According to SevenNet-l3i5 (machine-learned potential), PbTe in P6₃/mmc (remark: without LO-TO splitting) has a highest-frequency Γ mode without LO–TO splitting of 97 cm⁻¹. Measurements on PbTe (rock salt, Fm-3m) find a highest zone-centre phonon of 18 cm⁻¹ (5 K, optical spectroscopy).
At the rVV10 level, Sb₄Te₄SeS in P2/m shows an incompressibility of 36 GPa.
At the DFT-HSE06 level, ZrZn2Ge in P4/mmm shows a volume of 16.5 A^3/atom.
According to PBEsol+D3(BJ), Si2N2O in Cmc21 (+1.12% shear strain between [001] and [100]) has a computed band gap E_g of 5.03 eV.
According to DFT (LDA), Ti₂GaO in R3m has a computed band gap E_g of 0.00 eV.
At the DFT-HSE06 level, Ca₂InSbO₆ in C2/m ((100) biaxial strain, ε = -0.8%) shows a computed direct gap E_g,dir of 4.099 eV. As measured, unstrained Ca2InSbO6 (P21/c) has a band gap of 4.5 eV (powder, diffuse reflectance).
According to DFT-PBEsol, Hf₂Ti₂C₃ in I4/mmm (remark: without LO-TO splitting) has a highest-frequency Γ mode without LO–TO splitting of 756 cm⁻¹.
According to DFT-r2SCAN, MgZr₃As in Pm3̄m has a lowest optical phonon frequency at Γ (imaginary shown as negative) of -68.46 cm⁻¹.
At the DFT-PBEsol level, InAl2NP2 in I-4m2 (+0.75% shear strain between [100] and [001]) shows an energy relative to the unstrained structure of 0.159 meV/atom and a shear stress τ of 0.386 GPa.
At the MACE-MPA-0 (machine-learned potential) level, Ba₆MgZnSe₈ in R32 shows an isotropic shear modulus μ (Hill approximation) of 19.24 GPa, a polycrystalline Young's modulus (Hill) of 48.80 GPa, a C11 of 68.20 GPa, a C12 of 23.68 GPa, a C13 of 18.98 GPa and a C33 of 57.78 GPa.
At the r2SCAN+D4 level, MgAsO₃ in R3̄ (remark: without LO-TO splitting) shows a highest-frequency Γ mode without LO–TO splitting of 698 cm⁻¹.
At the HSEsol level, V3Cu in Cmmm shows a volume of 12.4 A^3/atom.
At the DFT-HSE06 level, Mg₂Er in I4₁/amd shows a net magnetization of 1.13 μB per atom.
According to BLYP, Sr₂ZrO₃F₂ in P4/nmm (remark: doubtful: it includes the strain energy of another functional's geometry) has a ΔH_f of -3.62 eV atom⁻¹.
At the DFT-PBEsol level, MgZn₂SeTe₂ in Imm2 (+2.25% shear deformation between [100] and [010]) shows a lowest optical phonon frequency at Γ (imaginary shown as negative) of 53.37 cm⁻¹, an average ε_∞ of 7.316 and a n_avg (long-wavelength limit, mean over directions) of 2.705.
According to MS0, W₃VC₂Si₂ in P3m1 (lattice fixed to that of W₃TiC₂Si₂) has a DOS within ~0.2 eV of E_F of 0.534 states/eV per atom.
At the DFT-PBEsol level, zinc-blende MgSe in F-43m (+3% biaxial strain in the (110) plane, other dimensions held) shows a computed direct gap E_g,dir of 2.170 eV. Experiment gives unstrained MgSe (zinc blende, F-43m) a band gap of 4.05 eV (300 K).
According to DFT (LDA), Zr3RhCu2Al3 in P-62m has a DOS within ~0.2 eV of E_F of 0.799 states/eV per atom.
At the HSE12s level, NiCo₂In₃ in P4/mmm (remark: doubtful) shows an isotropic shear modulus μ (Hill approximation) of 42.15 GPa, a polycrystalline Young's modulus (Hill) of 109.9 GPa, a C11 of 136.3 GPa, a C12 of 71.06 GPa, a C13 of 73.80 GPa and a C33 of 128.2 GPa.
According to DFT-HSE06, MgLaZn₂Ge₂ in P3̄m1 has a DOS within ~0.2 eV of E_F of 0.257 states/eV per atom.
According to PET-OMat-S (machine-learned potential), HfRu₂Ti in P4/mmm has a volume of 15.9 A^3/atom.
At the r2SCAN+rVV10 level, SnGe₃Se₃Te in Pm shows an avg. distance from Se to its 3 NNs of 2.604 Å.
At the rVV10 level, HfSe₂Br₂ in C2/m (remark: doubtful) shows a directional harmonic mean hole mass ⟨1/m_h*⟩⁻¹ of 1.296 m₀.
According to DFT-PBEsol, CaAuMgSi2 in I-4m2 has a DOS within ~0.2 eV of E_F of 0.213 states/eV per atom, an isotropic shear modulus μ (Hill approximation) of 49.04 GPa, a polycrystalline Young's modulus (Hill) of 122.2 GPa, a C11 of 135.3 GPa, a C12 of 43.15 GPa and a C13 of 49.84 GPa.